- TlPdF3 in Pm-3m: PBEsol+DMFT largest lasting moment of a d shell in the paramagnet 1.821 μB, largest instantaneous moment of a d shell 1.866 μB
- Pb2GaNbO6 in No. 123: PBEsol hole mass (harmonic mean over directions) 0.461 m_e, shear modulus (Hill average) 92.37 GPa, Young's modulus (Hill average) 236.4 GPa, elastic constant C11 326.8 GPa, elastic constant C12 111.7 GPa
- Ta2RuN in No. 187: MS-PBEl volume 13.4 Å³/atom
- rocksalt MgS in No. 225: r2SCAN volume 17.5 Å³/atom; vs expt.: volume = 17.61 Å³/atom (diffraction)
- ordered Ti3Mo1.5W0.5Al in No. 107: r2SCAN density of states within about 0.4 eV of the Fermi level 0.949 states/eV per atom, highest zone-centre vibration of the computed cell 331.5 cm⁻¹, energy of mixing from Ti3Mo2Al and Ti3W2Al in the P4/mmm structure 0.282 meV/atom
- WAuNi2 in No. 119: HSE06 formation energy 0.34 eV/atom
- Nb2Pd in No. 69, -0.5% equibiaxial strain in (100): HSE06 (remark: doubtful: differences from other cells or methods may come from unequal k-meshes, smearings or other settings; without LO-TO splitting) highest zone-center phonon frequency 237 cm-1
- RbZnP in No. 129: PBEsol formation energy -0.39 eV/atom
- Sc2GeTe4 in No. 12: LDA (remark: doubtful: the gap is so narrow that the bands may be crossed or inverted) computed band gap 0.09 eV
- CaCdH2O2F2 in No. 6: AFQMC cohesive energy 4.113 eV/atom
- ordered HgS0.25Te0.75 in No. 156: WC formation energy -0.16 eV/atom
- Si4CGe3 in No. 38: MS1 (remark: doubtful: it includes the strain energy of another functional's geometry) formation energy 0.26 eV/atom
- Mg2CdSc6Zn3 in No. 65: HISS+SOC (remark: doubtful: it includes the strain energy of another functional's geometry) energy of mixing from MgSc2Zn and CdSc2Zn in the P4/mmm structure -3.216 meV/atom
- Ti2Bi5S12 in No. 12: r2SCAN lowest optical phonon at the zone centre (negative if imaginary) 27.09 cm⁻¹
- ZnPSeS2 in No. 2: r²SCAN+D3(BJ) (remark: doubtful) hole mass (harmonic mean over directions) 0.684 m_e
- ordered In0.2Ga0.4Al0.4As in No. 119: M08-SO computed smallest direct gap 2.978 eV